DFT results

B3LYP run on CdCl2-type cobalt(II) chloride, uniaxial strain ε = +1.6% along [11-20] finished: theoretical bandgap energy = 3.9 eV; vs expt.: unstrained CoCl2 (R-3m): optical gap = 3.35 eV (single crystal, charge-transfer absorption edge)
LDA run on TaScB₂ (space group #31), uniaxial strain ε = -0.75% along [010] finished: theoretical bandgap energy = 0.0 eV
HSE06@PBE run on tetragonal yttrium oxychloride, ε_biax = +4.5% in the (110) plane finished: theoretical bandgap energy = 6.3 eV
PBE0@PBE run on tetragonal zirconium dioxide finished: theoretical bandgap energy = 6.8 eV; vs expt.: band gap = 5.8 eV (tetragonal)
GGA-PBEsol run on HfSi3O8 (space group C2/m), on the lattice of GeSi3O8 finished: theoretical bandgap energy = 3.5 eV
GGA-PBE run on AuIn4 (space group Ccce), +1.5% biaxial strain in the (001) plane finished: theoretical bandgap energy = 0.0 eV
GGA-PBEsol run on SnZrMg₄O₈ (space group #10), ε_biax = +3% in the (001) plane finished: theoretical bandgap energy = 3.1 eV
HSE06 run on MgSO (space group #160), +1.6% (0001) biaxial strain, out-of-plane dimension fixed finished: theoretical bandgap energy = 0.7 eV